First-principles data

Experiment gives LaAlO3 (R-3c) a band gap of 5.6 eV (single crystal, optical measurement). We ran PBE0 on rhombohedral perovskite lanthanum aluminate and found that its calculated direct band gap is 6.326 eV.

We ran PBEsol on a 2D slab of SnSeTe (remark: doubtful) and found that its WF is 5.5 eV.

When hexagonal MoSeTe (space group No. 186) is calculated with HSE06@PBE, the calculated band gap is 1.0 eV.

We ran PET-OMAD-S+D3(BJ) (machine-learned potential) on monoclinic LuLaSi2O7 (space group No. 5) ([100]–[010] shear strain: +2.25%) and found that its E_strain is 0.843 meV per atom and its shearing stress is 0.872 GPa.

In the lab, unstrained Ag2O (Pn-3m) shows a band gap of 1.2 eV. When cubic silver oxide (space group No. 224) (-0.8% strain applied along the [110] axis) is calculated with HSE03, the calculated direct band gap is 0.862 eV.

We ran PBE+U on cubic FeAgK2F6 (space group No. 225) (+1% strain applied along the [111] axis) (remark: not the ground state) and found that its net spin moment is 0.5 μB per atom.

When tetragonal Hf2CaBaO6 (space group No. 123) (in the unit cell of BaSrHf2O6) is calculated with PBE, the calculated direct band gap is 4.024 eV.

In the lab, LiTaO3 (R3c) shows a volume of 10.56 Å³/atom (diffraction). We ran RPBE on ilmenite-type lithium tantalate and found that its V/N is 12 A^3/atom.

When monoclinic Ni3PtGeSi3 (space group No. 6) ((001) biaxial strain, ε = +2.4%) is calculated with MACE-MPA-0 (machine-learned potential), the V/N is 14 A^3/atom.

When orthorhombic TaHf2VO8 (space group No. 35) is calculated with PBEsol, the ΔEf is -3.1 eV per atom.

When Al2AsSb (space group P4/mmm) (at 2 GPa) is calculated with r2SCAN, the lowest zone-center optical phonon frequency (negative if imaginary) is -58.91 1/cm.

We ran PBE on rhombohedral NbBiLi2O6 (space group No. 146) ((10-10) biaxial strain, ε = +1%) and found that its length of lattice vector c is 14.31 Å, its D_calc is 5.912 g/cm^3, its mean NN distance is 1.989 Å, its shortest Li nearest-neighbour distance is 1.991 Å, its first-shell Li bond distance (max.) is 2.299 Å and its ε⊥ (normal to the (10-10) plane) is -0.603 %.